Within r²SCAN, LaFeSiH [P4/nmm, tetragonal] is found to have a volume of 17 Å³/atom.

Within r²SCAN+U, natisite-type Li2VSiO5 is found to have a largest atomic moment of 0.71 μB, a magnetisation of 0.00 T and a lead of parallel spins over the best other order of -1 meV per magnetic atom. When Li2VSiO5 (P4/nmm) is measured, the ordered moment is 0.63 μB (for V, at 1.44 K, by neutron diffraction, on a powder).

LiFe4VO8 [C2/m, monoclinic] was studied in r²SCAN+U, where its net moment equals 0.1 μB/atom.

Within r²SCAN+U, BaYFe4O7 [C2, monoclinic] is found to have a density of 5.21 g/cm³ and an energy above competing phases of 41 meV/atom.

Within r²SCAN, PbPdF6 [R-3] is found to have a density of 5.98 g/cm³ and a cohesive energy of 3.36 eV/atom.

Within r²SCAN+D4, 2H-WSe2 is found to have a density of 9.09 g/cm³ and an energy above competing phases of -617 meV/atom. Experiment gives it a density of 9.32 g/cm³.

LuTeF [Cmcm] was studied in HSE06, where its calculated band gap equals 2.1 eV.

HgAuSBr [P21/m, monoclinic] was studied in r²SCAN, where its density equals 7.38 g/cm³, its energy above competing phases equals 54 meV/atom and its cohesive energy equals 2.33 eV/atom.

MnO2 [Pbca, orthorhombic] was studied in r²SCAN+U, where its density equals 5.00 g/cm³. In experiments on MnO2 (phase not stated), the density is 5.08 g/cm³.

Within r²SCAN+U, Tl2MnI4 [Cmmm, orthorhombic] is found to have a volume of 46 Å³/atom.

PbMoTeO6 [P-421m, tetragonal] was studied in r²SCAN, where its volume equals 16 Å³/atom.

ThOF2 [P-3c1, trigonal] was studied in r²SCAN, where its electronic permittivity by r2SCAN equals 3.62.

CaY3H4 [R-3m, rhombohedral] was studied in GGA-PBE, where its net moment equals 0.1 μB/atom.

Pm3Ac2S4 [P-3m1] (element: F) was studied in r²SCAN+rVV10 (remark: 4f levels left out), where its mean binding energy of F in the voids equals 5.87 eV per atom, its swelling on filling with F equals 1.2 %, its energy above rivals once filled with F equals 87 meV per atom, its mean binding energy of the F that fills it equals 5.87 eV and its size of the change of volume for each F atom added equals 1.4 Å³.

Th6InAl [Fm-3m] was studied in r²SCAN, where its energy of formation equals -0.2 eV/atom.

Within r²SCAN+rVV10 with independent particles and G0W0's gap, Rb2Se3 [Cmc21, orthorhombic] (gap: G0W0, wavelength: 480, thickness: 500) is found to have a spread of the onset of absorption between polarisations of 0.36 eV, an absorption coefficient at 480 nm of 7.84 per μm, a limiting solar efficiency of a film 500 nm thick of 16.3 % and an electronic permittivity by independent particles of 4.75.